Simulation summary

PtSnS₂Te₂(010) surface (space group Imm2), 7.8-Å-thick slab by N12 => theoretical direct band gap 0.503 eV
Ruddlesden-Popper Sr2TiO4 (space group I4/mmm), (100) surface, 7.7 Å film by HISS => theoretical direct band gap 4.743 eV
Ga₂SiS(110) surface (space group I4̄2d), 5.9-Å-thick slab by HSE06 hybrid DFT => theoretical direct band gap 0.827 eV
Bi₂MgBa₂ (space group Cmc2₁) by DFT (PBEsol) => theoretical direct band gap 0.494 eV
SrO2 (space group Immm), (100) surface, 10.5 Å film by HISS => theoretical direct band gap 4.094 eV
MoTe₂ (space group P6̄m2), isolated sheet, 3 ML by HSE06 hybrid DFT => theoretical direct band gap 1.392 eV; vs expt.: bulk MoTe2 (P63/mmc): smallest direct gap = 1.03 eV (room-temperature photoluminescence)
In5P3As2 (space group C2) by r2SCAN meta-GGA => theoretical direct band gap 0.637 eV; vs expt.: In5P3As2 (alloy, F-43m): band gap = 0.93 eV (film, 4 K, photoluminescence)
ZnCd₄Te₅(100) surface (space group I4̄), 10.1-Å-thick slab by HSE06 hybrid DFT => theoretical direct band gap 1.835 eV; vs expt.: Cd0.8Zn0.2Te (alloy, F-43m): optical gap = 1.57 eV (300 K, transmission cut-on energy, optical transmission)